DFT results

rev-vdW-DF2 predicts that WSbBr (P-6m2) has an energy of formation of 0.3 eV/atom.

DFT-PBE predicts that RuTiV2O8 (Cm) (remark: doubtful: it includes the strain energy of another functional's geometry) has an energy of formation of -2.2 eV/atom.

vdW-DF gives TaHf2S3Te3 (Cm) an energy of formation of -1.1 eV/atom.

PW91 gives Cr2W4CN (P-3m1) (remark: doubtful: it includes the strain energy of another functional's geometry) an energy of formation of 0.2 eV/atom.

PET-OMat-S (machine-learned potential) gives Fe2Pt2Ni (I4mm) an energy of formation of -0.1 eV/atom.

AM05 predicts that RhAl (rhodium aluminide) (P-6m2) (remark: doubtful: it includes the strain energy of another functional's geometry) has an energy of formation of -0.8 eV/atom. In experiments on RhAl (Pm-3m), the formation enthalpy is -212.7 kJ/mol (powder, direct synthesis calorimetry).

DFT-PBEsol predicts that TiFe3Ge8 (C222) (remark: doubtful: it includes the strain energy of another functional's geometry) has an energy of formation of -0.2 eV/atom.

PET-OMat-S (machine-learned potential) gives Ge3Sb4 (P63/m) an energy of formation of 0.3 eV/atom.

SevenNet-0 (machine-learned potential) gives TiHf3O8 (Amm2) an energy of formation of -3.4 eV/atom.

DFT-PBEsol gives Ni3PdCo2Fe2 (Pmm2) an energy of formation of 0.0 eV/atom.

PW91 predicts that Al3Y2Cd3 (P-6m2) has an energy of formation of 0.0 eV/atom.

WC gives VSeO5 (Pnma) (remark: doubtful: it includes the strain energy of another functional's geometry) an energy of formation of -1.0 eV/atom.

PBE+D3 predicts that InGaO3 (Cm) (remark: doubtful: it includes the strain energy of another functional's geometry) has an energy of formation of -1.7 eV/atom.

DFT (LDA) predicts that Cd2AsCl (R3m) has an energy of formation of -0.4 eV/atom.

DFT-PBEsol predicts that Ga2NbMn (Pmn2_1) (remark: not the ground state) has an energy of formation of -0.2 eV/atom.

DFT (r2SCAN) gives TiZr (P-3m1) (remark: doubtful: it includes the strain energy of another functional's geometry) an energy of formation of 0.1 eV/atom.

optB86b-vdW predicts that Re2ZrHfSi2 (P-62m) has an energy of formation of -0.8 eV/atom.

DFT-PBEsol gives In2PAs (Pmn2_1) an energy of formation of -0.2 eV/atom.

DFT-PBEsol gives Ag3P (silver phosphide) (P6_3/mmc) an energy of formation of 0.1 eV/atom.

PET-OMat-S (machine-learned potential) predicts that PdFe2 (P-3m1) has an energy of formation of 0.1 eV/atom.

DFT (LDA) gives SiGe7 (P-43m) (remark: doubtful: it includes the strain energy of another functional's geometry) an energy of formation of 0.0 eV/atom.

PET-OMat-S (machine-learned potential) predicts that Ni3PdCo2Ru2 (Pmm2) has an energy of formation of 0.2 eV/atom.

DFT-PBE predicts that In2V3NbB (Fd-3m) has an energy of formation of 0.2 eV/atom.

rev-vdW-DF2 gives MoTa3S7Se (P3m1) (remark: doubtful: it includes the strain energy of another functional's geometry) an energy of formation of -1.1 eV/atom.

DFT-PBEsol gives CdLi4GeO4 (C2/m) an energy of formation of -1.4 eV/atom.

DFT (LDA) predicts that In3AlAs4 (Cm) (Cm order with 46% unlike pairs) has an energy of formation of -0.3 eV/atom.

DFT-PBEsol predicts that MgCs3Cl5 (I4/mcm) has an energy of formation of -2.0 eV/atom.

DFT (r2SCAN) predicts that Cd4P6ICl (C2) has an energy of formation of -0.4 eV/atom.

DFT-PBE predicts that Al2GaScO6 (R3) (R3-type order, 50% pairs of dissimilar atoms) (remark: doubtful: it includes the strain energy of another functional's geometry) has an energy of formation of -2.8 eV/atom.

DFT (LDA) gives HfTiN2 (C2/m) (remark: doubtful: it includes the strain energy of another functional's geometry) an energy of formation of -2.1 eV/atom.

DFT (LDA) gives BaSi2 (barium disilicide) (R-3m) an energy of formation of -0.4 eV/atom. As measured, BaSi2 (Pnma) has a formation enthalpy of -140 kJ/mol (powder, Knudsen effusion vapour pressures).

PET-OMat-S (machine-learned potential) gives ScInN2 (P3m1) an energy of formation of -0.8 eV/atom.